formula & space group & theory & static dielectric constant ε_0 & expt. \\
\hline
orthorhombic Cu₂CdSiTe₂S₂ & Fmm2 & HSE & 10.5 & - \\
monoclinic SrHfGeO₅ & C2/c & r²SCAN & 15.8 & - \\
tetragonal Ag₂MnSiS₄ & I4̄ & r2SCAN, with HSE06's ε∞ & 7.9 & - \\
monoclinic Mg₅ZnO₆ & C2/m & r²SCAN & 11.4 & - \\
tetragonal ordered PbZr₀.₅Ti₀.₅O₃ & P4mm & PBE0 & 94.4 & PbZr0.5Ti0.5O3 (tetragonal perovskite, mainly c-axis oriented, slight rhombohedral content, P4mm): static permittivity 250 (film, along c, 300 K, LCR meter) \\
MgGa2O4 & P4122 & r²SCAN & 9.6 & MgGa2O4 (spinel, Fd-3m): static permittivity 11.7 \\
double perovskite Ca₂InTaO₆ & - & r2SCANh & 22.8 & static permittivity 24 (ceramic, at microwave frequency) \\
trigonal LuCuS₂ & P3m1 & r2SCANh & 13.1 & - \\
Mg3HgTe4 & P-43m & r2SCAN+rVV10 & 10.0 & - \\
cubic Mg₃NiO₄ & Pm3̄m & r2SCAN+U, with HSE06's ε∞ & 10.0 & - \\
shirokshinite (K₀.₅Na₀.₅MgSi₂O₅F) & - & GGA-PBEsol & 7.3 & - \\
cubic ordered Mg₀.₇₅Cd₀.₂₅S & P4̄3m & HSEsol & 6.7 & - \\